Calculated properties

calcium pyrovanadate (Ca$_{2}$V$_{2}$O$_{7}$) (P2$_{1}$/c, monoclinic) by r2SCAN+U -> volume 15 Å³ per atom
intermetallic CaAgBi (P6$_{3}$mc, hexagonal) by r2SCAN+rVV10 -> volume 26 Å³ per atom
Tl$_{2}$In$_{2}$(PO$_{4}$)$_{2}$(SO$_{4}$) (P2$_{1}$2$_{1}$2$_{1}$, orthorhombic) by HSE -> volume 14 Å³ per atom
antimonyl chloride (SbOCl) (R$\bar{3}$, rhombohedral) by r2SCAN+rVV10 -> volume 24 Å³ per atom [experimental value: SbOCl (P21/c): volume = 22.66 Å³/atom (diffraction)]
gallium ruthenium oxide (GaRuO$_{4}$) (P2$_{1}$/c, monoclinic) by r²SCAN -> volume 10 Å³ per atom
sodium cadmium tin telluride (Na$_{2}$CdSnTe$_{4}$) (I$\bar{4}$2m, tetragonal) by HSE06+D3 -> volume 36 Å³ per atom
lead scandium oxide (PbSc$_{2}$O$_{4}$) (Pnma, orthorhombic) by B3LYP -> volume 13 Å³ per atom
yttrium bismuth molybdenum oxide (YBi$_{7}$Mo$_{4}$O$_{24}$) (P1, triclinic) by r²SCAN -> volume 14 Å³ per atom
ZnGa$_{2}$SiN$_{4}$ (I$\bar{4}$2m, tetragonal) by r²SCAN -> volume 11 Å³ per atom
barium zinc nitride (Ba$_{2}$ZnN$_{2}$) (I4/mmm, tetragonal) by HSE -> volume 22 Å³ per atom [experimental value: volume = 22.51 Å³/atom (diffraction)]
intermetallic CsBi (P2$_{1}$2$_{1}$2$_{1}$, orthorhombic) by r2SCAN+rVV10 -> volume 49 Å³ per atom
manganese mononitride (MnN) (P6$_{3}$mc, hexagonal) by r²SCAN -> volume 11 Å³ per atom
samarium manganese oxide (Sm$_{7}$Mn$_{9}$O$_{28}$) (Pm, monoclinic) by r2SCAN+U -> volume 11 Å³ per atom
tantalum monoxide (TaO) (Pm$\bar{3}$m, cubic) by GGA-PBEsol -> volume 12 Å³ per atom [experimental value: TaO (Fm-3m): volume = 10.50 Å³/atom (diffraction)]
magnesium gallium telluride (MgGa$_{2}$Te$_{4}$) (I$\bar{4}$, tetragonal) by r2SCAN+rVV10 -> volume 32 Å³ per atom
MoTcAlB2 (Cmcm) by r²SCAN -> volume 11 Å³ per atom